Simulation summary

## osmium tetraphosphide [P21/c, monoclinic]
r2SCAN meta-GGA results
lattice thermal conductivity in its best direction at 300 K by the Boltzmann equation in r2SCAN: 27.57 W/(m K)

## (100) Hg1 Na2 S2 surface [Pbca, orthorhombic]
r²SCAN+rVV10 results
ionization potential: 4.60 eV

## Bi1 In2 P1 [I-42d, tetragonal]
r²SCAN+rVV10 results
shear modulus: 24 GPa
Young's modulus: 62 GPa

## Cd1 Mg2 S4 Zn1 [Pmn21, orthorhombic], temperature: 600, bands: hse06, doping: 21
r²SCAN's bands fitted to HSE06's (with spin-orbit coupling) results
band gap of the bands used, in HSE06 with spin-orbit coupling, negative for an overlap: 3.52 eV

## Mn8 Rh1 [I4/mmm, tetragonal]
r2SCAN meta-GGA results
net moment: 0.00 μB per atom

## As1 Cd2 I1 [Pna21, orthorhombic]
Boltzmann equation in r²SCAN+rVV10 results
share of the lattice thermal conductivity that is tunnelling between modes at 300 K by the Boltzmann equation in r2SCAN: 30.00 %
ratio of the best direction's lattice thermal conductivity to the worst's at 300 K by the Boltzmann equation in r2SCAN: 1.31
lattice thermal conductivity in its worst direction at 300 K by the Boltzmann equation in r2SCAN: 0.39 W/(m K)
mean width of the phonons, as a share of their frequency, at 300 K by the Boltzmann equation in r2SCAN: 7.80 %
mean lattice thermal conductivity in r2SCAN with dispersion forces at 300 K: 0.50 W/(m K)

## Ba4 Hf1 O6 [R-3c, rhombohedral]
r2SCAN meta-GGA results
lattice thermal conductivity along a at 300 K by the Boltzmann equation in r2SCAN: 1.99 W/(m K)
lattice thermal conductivity along b at 300 K by the Boltzmann equation in r2SCAN: 1.99 W/(m K)
lattice thermal conductivity along c at 300 K by the Boltzmann equation in r2SCAN: 2.97 W/(m K)
free path beyond which half of the heat is carried at 300 K by the Boltzmann equation in r2SCAN: 16.2 nm
mean lattice thermal conductivity with one isotope of each element at 300 K by the Boltzmann equation in r2SCAN: 2.32 W/(m K)
share of the heat-carrying phonons' scattering that is by four-phonon collisions at 300 K by the Boltzmann equation in r2SCAN: 8.3 %

## Co16 Zn7 Zr6 [Fm-3m, cubic]
r²SCAN+DMFT at 600 K with a fixed double counting results
daylight transmittance of a metal's 10 nm film by DMFT: 20 %
paramagnet's gap in DMFT's optics: 0.0 eV
weight of the conductivity under 0.5 eV by DMFT, as a share of the bands': 100 %
absorption coefficient at 5000 nm by DMFT: 21.4 per μm
reflectance at 5000 nm by DMFT: 79 %
solar absorptance of a flat surface by DMFT: 35.4 %

## O1 Ti6 [P-31c, trigonal]
r2SCAN meta-GGA results
volume: 15.2 Å³ per atom
measured: volume 15.49 Å³/atom (diffraction)

## antimony telluride [Pnma, orthorhombic], temperature: 600, bands: hse06, carriers: electrons, doping: 19
r²SCAN's bands fitted to HSE06's (with spin-orbit coupling) results
band gap of the bands used, in HSE06 with spin-orbit coupling: 0.66 eV

## Co1 La1 Y2 [Pnma, orthorhombic]
r2SCAN meta-GGA results
net moment: 0.05 μB per atom

## O3 Pb1 Rb2 [Cmc21, orthorhombic]
r2SCAN meta-GGA results
bulk modulus: 44 GPa

## wurtzite cadmium sulfide [P63mc, hexagonal]
r²SCAN+rVV10 results
lattice thermal conductivity in its best direction at 300 K by the Boltzmann equation in r2SCAN: 10.83 W/(m K)

## Ru5 Si3 [Pbam, orthorhombic]
r2SCAN meta-GGA results
resistivity at 300 K of a square wire 8 nm wide in r2SCAN, with any correction for spin-orbit coupling: 55.1 μΩ cm
Drude lifetime of the electrons at 300 K: 6.67 fs
phonon-limited resistivity at 77 K by Ziman's formula in r2SCAN, with any correction for spin-orbit coupling: 12.15 μΩ cm
plasma energy in r2SCAN: 3.08 eV
rise of the phonon-limited resistivity with temperature at 300 K in r2SCAN, with any correction for spin-orbit coupling: 0.367 % per K
ratio of the highest to the lowest resistivity by direction in r2SCAN, with any correction for spin-orbit coupling: 2.59

## Hägg carbide (Fe5C2), (111) surface
r2SCAN meta-GGA results
work function: 3.93 eV

## Cs3 F8 V1 [P63mc, hexagonal]
r²SCAN+U results
density: 4.01 g/cm³
energy above competing phases: 28 meV/atom

## YCu2Te3 [C2/m]
r2SCAN meta-GGA results
density: 6.01 g/cm³
energy above competing phases: 54 meV/atom
cohesive energy: 3.82 eV/atom
states at Fermi level: 0.45 per eV per atom

## Tb2Al3Ge4 [Cmce]
r2SCAN meta-GGA results
density: 6.62 g/cm³
energy above competing phases: 56 meV/atom
states at Fermi level: 0.23 per eV per atom

## calcium metagermanate [Pbca, orthorhombic]
a learned potential, harmonic, on a structure that the potential relaxed and DFT didn't results
lowest optical phonon at Γ (negative if imaginary) by a learned potential: 45 cm⁻¹
highest phonon at Γ without the LO shift by a learned potential: 922 cm⁻¹
lowest phonon among the waves that double the cell (negative if imaginary) by a learned potential: 26 cm⁻¹
most imaginary phonon (negative, or 0 if there is none) by a learned potential: 0 cm⁻¹
top of the phonon spectrum by a learned potential: 925 cm⁻¹
mean phonon frequency by a learned potential: 387 cm⁻¹

## Ga1 Na1 O4 V1 [P2/c, monoclinic]
derived from Berry phases for the Born charges (r²SCAN+U) results
largest principal Born charge of V: 6.99 e

## Ca2 Ir3 O8 [C2/m, monoclinic], no spin
r2SCAN meta-GGA results
volume: 13.0 Å³ per atom

## Sr1 Te2 [I4/mcm, tetragonal]
strained cells' levels (r²SCAN, without spin-orbit coupling) results
holes' deformation potential: 2.8 eV

## CrB-type scandium monosilicide
r2SCAN meta-GGA results
volume: 18.1 Å³ per atom

## (110) Ca1 Ga4 O8 Sr1 surface [Imm2, orthorhombic]
r2SCAN meta-GGA results
surface energy: 1.43 J/m²

## Mg2 N4 Sr1 U1 [Fmm2, orthorhombic]
r2SCAN meta-GGA results
density: 6.54 g/cm³
energy above competing phases: 163 meV/atom
cohesive energy: 4.87 eV/atom

## Be2 Ge2 P1 Sb3 [C2, monoclinic]
r²SCAN+rVV10 results
volume: 23.0 Å³ per atom

## Al3 Ni2 Sc5 [Cmcm, orthorhombic]
r2SCAN meta-GGA results
net moment: 0.00 μB per atom

## Sr3GeN3 [R-3]
r2SCAN meta-GGA results
density: 4.73 g/cm³
energy above competing phases: -2 meV/atom
cohesive energy: 4.17 eV/atom

## Ti5B6 [Cmmm]
r2SCAN meta-GGA results
density: 4.59 g/cm³
energy above competing phases: 3 meV/atom
cohesive energy: 6.44 eV/atom
states at Fermi level: 0.36 per eV per atom

## Ag2 Cd1 Se4 Si1 [I-4, tetragonal]
HSE06 hybrid DFT results
calculated least direct gap: 1.84 eV

## (100) Mg4 S3 Te1 surface [Pm-3m, cubic]
r2SCAN meta-GGA results
surface energy: 0.23 J/m²

## BaFe(PO4)F2 [P21/c]
r²SCAN+U results
largest atomic moment: 4.05 μB
magnetisation: 0.00 T
lead of parallel spins over the best other order: -31 meV per magnetic atom